With r²SCAN+U, we obtain for NaCa2Ni2O6 (sodium calcium nickel oxide) (C2/c, no. 15) a largest atomic moment of 1.95 μB, a magnetisation of 0.00 T and a lead of parallel spins over the best other order of -7 meV per magnetic atom.

Calculations on V2OCl4 (Pmmn) with r²SCAN+U+rVV10 yield a largest atomic moment of 1.43 μB, a magnetisation of 0.00 T and a lead of parallel spins over the best other order of -6 meV per magnetic atom.

Calculations on Ba2FeCrO5 (barium iron chromium oxide) (Imma, no. 74) with r²SCAN+U yield a largest atomic moment of 3.59 μB, a magnetisation of 0.00 T and a lead of parallel spins over the best other order of -177 meV per magnetic atom.

Calculations on scheelite-type HoCrO4 with r²SCAN+U (remark: 4f moments left out; the magnetic order is undecided) yield a largest atomic moment of 0.80 μB, a magnetisation of 0.00 T and a lead of parallel spins over the best other order of 0.0 meV per magnetic atom.

Calculations on GeIrO4 (P-42_1m, no. 113) with r²SCAN yield a largest atomic moment of 0.25 μB, a magnetisation of 0.00 T and a lead of parallel spins over the best other order of -22 meV per magnetic atom.

With r²SCAN, we obtain for Mn3PtSb2 (manganese platinum antimonide) (I-42d, no. 122) a largest atomic moment of 4.08 μB, a magnetisation of 0.50 T, a size of the spin polarisation at Fermi level of 58 % and a lead of parallel spins over the best other order of -349.9 meV per magnetic atom.

With r²SCAN, we obtain for CoNi3 (P63/mmc) a largest atomic moment of 2.08 μB, a magnetisation of 1.15 T, a size of the spin polarisation at Fermi level of 78 % and a lead of parallel spins over the best other order of 70 meV per magnetic atom. Measurements on CoNi3 (alloy, Fm-3m) find a saturation moment per atom of 0.9625 μB (magnetic induction). Measurements on CoNi3 (Fm-3m) find an ordered moment of 1.9 μB (for Co, neutron diffraction).

Calculations on Ba2CuCoN2 (barium copper cobalt nitride) (P2/c, no. 13) with r²SCAN yield a largest atomic moment of 1.45 μB, a magnetisation of 0.00 T and a lead of parallel spins over the best other order of -219 meV per magnetic atom.